uranium ruthenium silicide (URu2Si2) (#139) / r2SCAN+rVV10, corrected for spin-orbit coupling / E_form -0.8 eV atom⁻¹
MnI2 (P-3m1) / MS2 / lattice parameter a 4.120 Å / lattice parameter c 7.212 Å [lab value: a = 4.146 Å (hexagonal)]
rock-salt AgF (Fm-3m) / DFT-PBE (remark: without LO-TO splitting) / highest Γ-point phonon frequency 159 cm^-1 [lab value: zone-centre TO phonon 5.1 THz (NaCl structure)]
CsSc(SeO3)2 (Pnma) / RPBE (remark: it relaxed far from the starting structure) / E_form -1.6 eV atom⁻¹
Heusler Ni2TiGa / DFT-PBE / E_form -0.5 eV atom⁻¹ [lab value: formation enthalpy -170 kJ/mol (298 K, direct reaction calorimetry)]
TiN (titanium(III) nitride) / r2SCAN+rVV10 / E_coh 6.88 eV atom⁻¹ [lab value: cohesive energy 6.7 eV per atom (rock-salt)]
NiSO4·H2O (#15) / LAK / V/N 10 Å^3/atom [lab value: volume 9.49 Å³/atom (113 K, diffraction)]
bismuth manganese oxide (BiMn2O5) (#55) / DFT (LDA) / V/N 11 Å^3/atom [lab value: volume 11.59 Å³/atom (diffraction)]
alpha-BIBO / B3LYP (remark: it relaxed far from the starting structure) / clamped-ion dielectric permittivity ε(∞) 3.04 [lab value: electronic permittivity 2.9 (monoclinic, single crystal, along b, 300 K, polarized IR reflectivity)]
GaN (gallium mononitride), on the r2SCAN structure / DD-RSH-CAM with spin-orbit coupling / theoretical min. direct gap 3.62 eV [lab value: band gap 3.45 eV (wurtzite, 298 K)]
spinel CuV2S4 / revTPSS / longitudinal sound speed c_l 5.82 km/s / transverse sound velocity 2.78 km/s / θ_D 364 K
SmNbO4 (C2/c) / HSE06+D3 / lattice parameter a 7.085 Å / cell parameter along the b axis 11.055 Å / lattice parameter c 5.084 Å / β angle 130.99 ° [lab value: b = 11.18 Å (powder XRD, on the paper's own axes)]
Gd(NO3)(OH)2 (P21) / LAK / E_form -1.6 eV atom⁻¹
chalcopyrite silver aluminum ditelluride / DFT-r2SCAN / V/N 31 Å^3/atom [lab value: volume 29.31 Å³/atom (diffraction)]
α-tin(II) selenide (#62) / r2SCAN0 / bulk elastic modulus 24 GPa [lab value: bulk modulus 31 GPa (isothermal)]
half-Heusler HfCoSb / r2SCAN0 / bulk elastic modulus 166 GPa